Simulation summary

According to r2SCANh, CoS2 (Pa-3) has a cell parameter a of 5.553 angstrom. Experiment gives it a = 5.535 Å (pyrite). According to revPBE, Cd1 Ge1 Li2 S4 (Pmn2_1, no. 31) has a cell parameter a of 7.916 angstrom, a unit cell dimension b of 7.010 angstrom and a cell parameter along the c axis of 6.529 angstrom. In the lab, it shows a = 7.737, b = 6.85, c = 6.369 Å (single crystal, 295 K, single-crystal X-ray diffraction, on the paper's own axes). According to SCAN, Bi1 I1 Te1 (P3m1, no. 156) has a cell parameter a of 4.377 angstrom and a cell parameter along the c axis of 7.149 angstrom. Measurements on it find a = 4.31, c = 6.83 Å (CdI2 type (C6)). According to r²SCAN, Th3P4-type La3Se4 has a cell parameter a of 9.104 angstrom. As measured, it has a = 9.048 Å (diffraction). At the GGA-PBEsol level, AgAlTe2 (I-42d) shows a cell parameter a of 6.284 angstrom and a cell parameter along the c axis of 12.102 angstrom. Experimentally, it has a = 6.309, c = 11.85 Å (chalcopyrite, 298 K). At the revPBE+D3 level, I4 S1 Tl6 (P4/mnc, no. 128) shows a cell parameter a of 9.185 angstrom and a cell parameter along the c axis of 9.654 angstrom. In the lab, it shows a = 9.176, c = 9.588 Å (293 K, diffraction). At the MS2 level, body-centered cubic Ba shows a cell parameter a of 5.030 angstrom. In the lab, it shows a = 5.02 Å (bcc). According to r²SCAN, Er1 Si1 (Cmcm, no. 63) has a cell parameter a of 4.220 angstrom, a unit cell dimension b of 10.403 angstrom and a cell parameter along the c axis of 3.794 angstrom. In experiments on Er1 Si1 (Cmcm), a = 4.19, b = 10.35, c = 3.78 Å (diffraction, on the paper's own axes). At the LAK level, B1 Bi3 O9 Te1 (P6_3, no. 173) shows a cell parameter a of 8.881 angstrom and a cell parameter along the c axis of 5.950 angstrom. Experiment gives B1 Bi3 O9 Te1 (P63) a = 8.751, c = 5.898 Å (293 K, diffraction). At the r²SCAN level, σ-Ta2Al (P4_2/mnm, no. 136) shows a cell parameter a of 9.905 angstrom and a cell parameter along the c axis of 5.196 angstrom. Experiment gives it a = 9.828, c = 5.232 Å (Nb2Al type). According to PBE0, V (Im-3m) has a cell parameter a of 2.981 angstrom. In the lab, it shows a = 3.03 Å (bcc). According to r²SCAN, P2 Se6 Sn2 (P2_1/c, no. 14) has a cell parameter a of 6.892 angstrom, a unit cell dimension b of 7.844 angstrom and an angle between the a and c axes of 124.21 degrees. In the lab, P2 Se6 Sn2 (P21/c) shows a = 6.808, b = 7.682, c = 11.667 Å (single crystal, 293 K, single-crystal X-ray diffraction, on the paper's own axes).